Computed values

| Compound | Space group | System | Method | Remark | Result | observed |
|---|---|---|---|---|---|---|
| Ba₂GeO₄ | I4/mmm, no. 139 | ε = +2% along [001], all other strain components zero | HSE06 | - | lowest zone-centre optic mode frequency (negative when imaginary) 98.59 cm-1 | - |
| Ca₂NBr | R3m, no. 160 | - | PET-OMat-S (machine-learned potential) | - | bulk modulus K 53 GPa | - |
| AlPO4 | Cmcm | - | r2SCAN | - | lattice parameter a 5.101 Å; b-axis lattice constant 7.561 Å; c 5.981 Å; mass density 3.511 g/cc; ⟨dNN⟩ 1.575 Å | AlPO4 (berlinite, P3121): density = 2.65 g/cm³ |
| AlAsO₄ | I4₁md, no. 109 | - | PET-OMat-S+D3(BJ) (machine-learned potential) | - | lowest zone-centre optic mode frequency (negative when imaginary) 118.4 cm-1; κl,avg (300 K) 26.60 W m⁻¹ K⁻¹; lattice thermal conductivity perpendicular to the c axis at 300 K 24.74 W m⁻¹ K⁻¹; lattice thermal conductivity κL along c at 300 K 30.31 W m⁻¹ K⁻¹; Tr(κL)/3 at 300 K with zero isotopic mass variance 26.63 W m⁻¹ K⁻¹ | - |
| TiPd₂ | I4/mmm, no. 139 | uniaxial strain ε = -2% along [001] | r2SCAN | - | electronic density of states near the Fermi level (within about 0.2 eV) 0.646 states/eV per atom; mean Fermi speed 3.286 10⁵ m/s; E(ε) − E(0) 2.703 meV per atom; uniaxial tensile stress (negative in compression) -3.009 GPa | - |
| MgAlIn2 | I-4m2 | +1.5% biaxial strain in the (001) plane | r2SCAN | - | ε⊥ (normal to the (001) plane) -1.380 % | - |
| GeH₄ | I4̄3m, no. 217 | - | LDA | - | calculated electronic band gap 5.60 eV | - |
| In₃GaSe₄ | R3m, no. 160 | - | HSE06+D3(BJ) | - | lowest zone-centre optic mode frequency (negative when imaginary) 21.89 cm-1 | - |
| B₂BrI₅ | Pm, no. 6 | - | PBEsol+D3(BJ) | - | formation energy from the elements -0.46 eV/atom | - |
| Si₄C₃Ge | Pmm2, no. 25 | +2% biaxial strain parallel to (001), zero out-of-plane strain | MS-B86bl | - | electronic density of states near the Fermi level (within about 0.2 eV) 0.098 states/eV per atom; mean biaxial stress (tension positive) 7.250 GPa | - |
| Hf₄InB₂P | P6̄m2, no. 187 | using the Nb₄InB₂P cell parameters | PBEsol | - | electronic density of states near the Fermi level (within about 0.2 eV) 0.426 states/eV per atom | - |
| MnSe₂ | P3̄m1, no. 164 | using the MnS₂ cell parameters | LDA (VWN) | - | net magnetic moment μ 0.79 μB per atom | MnSe2 (P-3m1): saturation moment per atom = 1.3 μB (monolayer, film, approximate, MBE-grown on GaSe-seeded GaAs) |
| MgZn₃O₄ | R3̄m, no. 166 | at 8 GPa | TPSS | - | calculated electronic band gap 1.81 eV | MgZn3O4 (alloy, P63mc): band gap = 3.83 eV (film, optical absorption) |
| Rb₄Al₃GaSi₂Ge₂ | Imm2, no. 44 | - | HSE06 | - | calculated electronic band gap 0.64 eV | - |
| Mo₂AsP | Pmn2₁, no. 31 | - | r2SCAN | - | calculated electronic band gap 0.00 eV | - |
| LaRuIrB₂ | I4̄m2, no. 119 | - | PBEsol | - | electronic density of states near the Fermi level (within about 0.2 eV) 0.270 states/eV per atom; GH 79.32 GPa; modulus of elasticity (Hill average) 198.8 GPa; C11 332.5 GPa; C12 109.2 GPa; C13 55.60 GPa | - |
| Ni₄Mn₃Cu | Fmm2, no. 42 | - | PBEsol | doubtful: the cell and its end members may not have kept one structure | E_mix (ref. NiCu and NiMn, both Pmmn) -4.902 meV per atom | - |
| LiRh2In | Fm-3m | - | RPA@r²SCAN | - | formation energy from the elements -0.30 eV/atom | - |
| In₃Ga₅Sb₈ | I4̄m2, no. 119 | - | PBEsol | - | GH 24.08 GPa; modulus of elasticity (Hill average) 61.76 GPa; highest zone-center phonon frequency of the computed cell 204.3 cm-1; E_mix (ref. InSb and GaSb, both F4̄3m) 16.17 meV per atom; Poisson's ratio (Voigt–Reuss–Hill average) 0.282; empirically estimated Vickers hardness 3.636 GPa | - |
| Na₂AcYS₄ | P2/m, no. 10 | at 3 GPa | r²SCAN+SOC | - | average volume per atom 23.5 A^3/atom | - |
| Mg2Zr2Cd | I4/mmm | - | r²SCAN+rVV10+SOC | - | formation energy from the elements -0.04 eV/atom | - |
| Ge₂S₃Te | Pm, no. 6 | - | r²SCAN+D3(BJ) | - | formation energy from the elements -0.20 eV/atom | - |
| SrMgIn₄Pd₂ | Immm, no. 71 | - | HSE06 | - | lowest zone-centre optic mode frequency (negative when imaginary) 64.08 cm-1 | - |
| PtAuAl₂ | Fm3̄m, no. 225 | using the PtPdAl₂ cell parameters | HSE06 | - | electronic density of states near the Fermi level (within about 0.2 eV) 0.171 states/eV per atom; mean Fermi speed 15.22 10⁵ m/s | - |